{"formula": "TiZrPb₂O₆", "sg": "I4mm", "xc": "r2SCANh", "remark": "without LO-TO splitting", "highest Γ-point phonon frequency [cm⁻¹]": 824}
{"formula": "ZrSc₄N₅(010) surface", "sg": "Immm", "xc": "r2SCAN meta-GGA", "E_vac − E_F [eV]": 2.4}
{"formula": "Te₂BrCl", "sg": "C2/m", "xc": "r2SCAN+rVV10", "formation energy per atom [eV/atom]": -0.4}
{"formula": "CaScO(BO3)", "sg": "Pnma", "case": "temperature: 300", "xc": "Boltzmann equation in the hybrid HSE06", "average κ_L at 300 K (HSE06, BTE) [W/m·K]": 3.17, "HSE06-BTE phonon thermal conductivity at 300 K, minimised over all directions [W/m·K]": 2.42, "ratio of κ_L along the most conductive direction to that along the least conductive at 300 K (Boltzmann transport, HSE06)": 1.72, "HSE06-BTE average phonon linewidth normalized by frequency at 300 K [%]": 4.73, "relative coherence contribution to the lattice thermal conductivity at 300 K (BTE, HSE06) [%]": 21.53}
{"formula": "CaLaAuSi3", "sg": "Fmmm", "xc": "r2SCAN meta-GGA", "formation energy per atom [eV/atom]": -0.8}
{"formula": "alpha-Al₄SiC₄", "xc": "Boltzmann equation in r2SCAN+rVV10", "Wigner coherence term as a fraction of the total lattice thermal conductivity at 300 K (r2SCAN, Boltzmann transport) [%]": 1.00, "ratio of maximum to minimum directional lattice thermal conductivity at 300 K from the Boltzmann transport equation with the r2SCAN functional": 1.62, "smallest principal value of the lattice thermal conductivity tensor at 300 K from the Boltzmann transport equation with r²SCAN [W/m·K]": 20.79, "r2SCAN BTE mode-averaged phonon linewidth normalized by frequency at 300 K [%]": 0.90, "average κ_lat (r2SCAN+vdW, 300 K) [W/m·K]": 29.33}
{"formula": "Nb₄Ba₃O₁₂", "sg": "Im3̄m", "xc": "r2SCAN meta-GGA", "total magnetic moment per atom [μB/atom]": 0.0}
{"formula": "SnNi", "sg": "P6/mmm", "xc": "r2SCAN meta-GGA", "density [g/cm^3]": 8.63, "energy relative to competing phases [meV per atom]": 38, "energy of cohesion [eV/atom]": 4.09, "Fermi-level density of states [per eV per atom]": 0.62}
{"formula": "InTh₂(201) surface", "sg": "I4/mcm", "xc": "r2SCAN meta-GGA", "surface energy γ [J m⁻²]": 1.2}
{"formula": "AgCd2AlO4", "sg": "I-42m", "xc": "r2SCAN meta-GGA", "calculated E_gap [eV]": 0.2}
{"formula": "Cd₄TeSe₃", "sg": "Pmm2", "xc": "an optimally tuned hybrid (PBE-based)", "tuned short-range Fock exchange fraction α [%]": 34.0, "second central moment of the Wannier function used in the tuning procedure [Å²]": 3.42}
{"formula": "pašavaite (Pb₂Pd₃Te₂)", "xc": "r2SCAN+rVV10", "plasma energy along the a direction [eV]": 3.35, "ħω_p,b [eV]": 3.21, "plasma frequency ω_p along c [eV]": 2.78, "ħω_p (largest principal component) [eV]": 3.35}
{"formula": "MgNiGe2O6", "sg": "C2/c", "xc": "r2SCAN meta-GGA", "remark": "without scattering by spins", "lattice thermal conductivity along the a axis at 300 K from the Boltzmann transport equation with r2SCAN [W/m·K]": 11.05, "b-axis lattice thermal conductivity at 300 K from the Boltzmann transport equation with r2SCAN [W/m·K]": 10.65, "c-axis lattice thermal conductivity at 300 K from the Boltzmann transport equation with r2SCAN [W/m·K]": 16.79, "direction-averaged phonon thermal conductivity of the isotopically pure crystal at 300 K from the Boltzmann transport equation with r2SCAN [W/m·K]": 13.41, "phonon thermal conductivity κ_ph in the direction where it is highest, from the Boltzmann equation with r2SCAN at 300 K [W/m·K]": 18.08}
{"formula": "CuSbS", "sg": "Pnma", "xc": "HSE06 hybrid DFT", "calculated E_gap [eV]": 0.6}
{"formula": "GaPr₃O₆", "sg": "Cmc2₁", "xc": "the Bethe-Salpeter equation (on r2SCAN's bands)", "BSE-calculated electron–hole binding energy of the lowest-lying spin-singlet exciton [eV]": 0.475, "singlet–triplet energy gap ΔE_ST [meV]": 145.6, "energy of the first non-dark singlet exciton relative to the lowest singlet [meV]": 0.000}
{"formula": "TaIrO₄", "sg": "I4₁md", "xc": "HSE06 hybrid DFT", "calculated direct band gap [eV]": 2.51, "calculated fundamental gap including spin–orbit effects [eV]": 2.35, "density [g/cm^3]": 10.73, "energy relative to competing phases [meV per atom]": 42}
{"formula": "Ca5Al2Bi6", "sg": "Pbam", "xc": "r2SCAN+rVV10", "formation energy per atom [eV/atom]": -0.8}
{"formula": "LiMgVO4", "sg": "Cmcm", "experiment": "volume = 10.80 Å³/atom (293 K, diffraction)", "xc": "DFT-LDA", "volume [A^3/atom]": 10}
{"formula": "CrLaSe₃", "sg": "Pnma", "xc": "HSE06 hybrid DFT", "calculated direct band gap [eV]": 0.60}
{"formula": "Bi₄Ba₁₀O₃", "sg": "I4/mmm", "xc": "r2SCAN meta-GGA", "formation energy per atom [eV/atom]": -1.7}
{"formula": "CaFe2O4-type Co₂CaO₄", "xc": "HSE06 hybrid DFT", "a-axis lattice thermal conductivity at 300 K (BTE, HSE06) [W/m·K]": 18.30, "b-axis lattice thermal conductivity at 300 K (HSE06, phonon BTE) [W/m·K]": 52.12, "κ_L along c at 300 K (HSE06, phonon BTE) [W/m·K]": 19.24, "phonon mean free path at 50% cumulative lattice thermal conductivity at 300 K (BTE, HSE06) [nm]": 59.1, "κ_L,avg (300 K, isotopically pure, BTE, HSE06) [W/m·K]": 30.28, "fractional four-phonon scattering rate Γ_4/Γ_tot of heat-carrying phonons at 300 K from the HSE06 Boltzmann transport equation (BTE) [%]": 2.0}
{"formula": "Ti3CO3", "sg": "P21/m", "case": "(001) surface", "xc": "r2SCAN meta-GGA", "E_vac − E_F [eV]": 3.6}
{"formula": "delta-SnAu(101̄2) surface", "sg": "P6₃/mmc", "xc": "r2SCAN meta-GGA", "E_vac − E_F [eV]": 4.7}
{"formula": "NbO2F", "sg": "Cc", "experiment": "NbO2F (alloy, Pm-3m): bulk modulus = 24.8 GPa (synchrotron X-ray diffraction in a diamond anvil cell)", "xc": "r2SCAN meta-GGA", "K_0 [GPa]": 23}
{"formula": "Ba2ZnTeO6", "sg": "Fm-3m", "xc": "r2SCAN0", "remark": "without LO-TO splitting", "highest Γ-point phonon frequency [cm⁻¹]": 756}
{"formula": "Al₂CaSiN₄", "sg": "I4̄2m", "xc": "r2SCAN meta-GGA", "volume [A^3/atom]": 11}
{"formula": "CaSr₅O₆", "sg": "C2/m", "xc": "G0W0 from r2SCAN", "calculated QP gap at the G0W0 level [eV]": 5.70}
{"formula": "ZnNi₂Sc₂(013) surface", "sg": "Immm", "case": "spin-unpolarized", "xc": "r2SCAN meta-GGA", "surface energy γ [J m⁻²]": 1.6}
{"formula": "Rb2AgNbSe4", "sg": "Fddd", "xc": "r2SCAN, without spin-orbit coupling, at 300 K", "electron density-of-states effective mass [m_e]": 4.23, "DOS effective mass m_d* for holes [m_e]": 2.83}
{"formula": "Ti₅C₄N", "sg": "R3̄m", "xc": "r2SCAN+rVV10", "second-largest principal plasma energy ħω_p as a fraction of the largest": 1, "fraction of incident solar radiation absorbed by a flat surface [%]": 52, "visible light transmission (VLT) at 10 nm film thickness [%]": 25, "Q_LSP (−ε′/ε″) at 1064 nm": 0.03, "power reflection coefficient at 1064 nm [%]": 45, "1064 nm reflectivity contrast between light polarizations [points]": 9}
{"formula": "InNbO4", "sg": "P2/c", "experiment": "highest zone-centre phonon = 817 cm⁻¹ (powder, Raman spectroscopy)", "xc": "HSE06 hybrid DFT", "remark": "without LO-TO splitting", "highest Γ-point phonon frequency [cm⁻¹]": 824}
{"formula": "CdK₄O₃", "sg": "Cc", "xc": "r2SCAN meta-GGA", "rigidity modulus [GPa]": 9, "E-modulus [GPa]": 25}